First-principles data

cubic CSe$_{2}$ (carbon diselenide) (space group Pa$\bar{3}$), pressure: 3 GPa by HSE06 => calculated smallest direct gap 2.808 eV, hole mass (harmonic mean over directions) 0.736 m_e
monoclinic IrGa (space group P2$_{1}$/c) by HSE06 => calculated band gap 0.00 eV
LiMgPdSn-type MnFeCoGa, under biaxial strain of +1.5% in the (001) plane, other dimensions fixed by r2SCAN => density of states within about 0.2 eV of the Fermi level 0.680 states/eV per atom, mean Fermi velocity 3.386 10⁵ m/s, spin polarisation near the Fermi level -42.47 %, largest spin moment on one atom 3.314 μB, energy relative to the unstrained cell -10.97 meV/atom
trigonal HfTiBr$_{6}$ (space group P$\bar{3}$1m), under biaxial strain of +3% in the (11$\bar{2}$0) plane by rev-vdW-DF2 (remark: doubtful: the k-mesh, or the interpolation on it, may be too coarse) => largest spin moment on one atom 0.534 μB
Cu5InF8 (space group R-3m) by LDA => formation energy -1.54 eV/atom
tetragonal FeRhPd$_{2}$ (space group P4/mmm) by TPSS => density of states within about 0.2 eV of the Fermi level 0.828 states/eV per atom, mean Fermi velocity 3.627 10⁵ m/s, spin polarisation near the Fermi level -6.05 %, largest spin moment on one atom 3.211 μB
hexagonal LaGa$_{2}$ (space group P6/mmm), under biaxial strain of -3.6% in the (11$\bar{2}$0) plane by r2SCAN => volume 22.6 Å³/atom; vs measured: unstrained LaGa2 (P6/mmm): volume = 23.71 Å³/atom (diffraction)
trigonal Zr$_{3}$Si$_{5}$C$_{8}$ (space group P3m1) by PBEsol => density 4.265 g/cm³, mean distance to the nearest neighbour 1.944 Å, lattice constant a 3.237 Å, lattice constant c 21.89 Å, mean distance from the Zr site to its 4 nearest neighbours 2.133 Å
orthorhombic Sr$_{2}$SnBi$_{2}$ (space group Immm) by HSE06 => calculated band gap 0.00 eV
MnFe3Ni8 (space group Fmmm), +4.5% shear strain between [001] and [010] by r2SCAN => net magnetic moment 1.53 μB/atom
orthorhombic Pt$_{3}$Ag$_{5}$ (space group Cmmm) by EAM (force field) => lowest optical phonon at the zone centre (negative if imaginary) 63.94 cm⁻¹
trigonal Nb$_{3}$MoN$_{2}$ (space group P3m1) by PBEsol => bulk modulus 258 GPa
Cr2Pd3Pt5 (space group Pm), no spin by HSE12s => volume 14.7 Å³/atom
monoclinic HfTiSSe$_{2}$Te (space group Pm) by r²SCAN+D3(BJ) (remark: doubtful: the cell's symmetry or starting geometry may have kept it from a lower structure) => density of states within about 0.2 eV of the Fermi level 0.170 states/eV per atom
rhombohedral CsK$_{2}$Au$_{3}$Sb$_{2}$ (space group R$\bar{3}$m) by HSE06 => volume 33.1 Å³/atom
Pb3ZnSe3Te (space group Pmm2) by HSE06 => calculated smallest direct gap 0.950 eV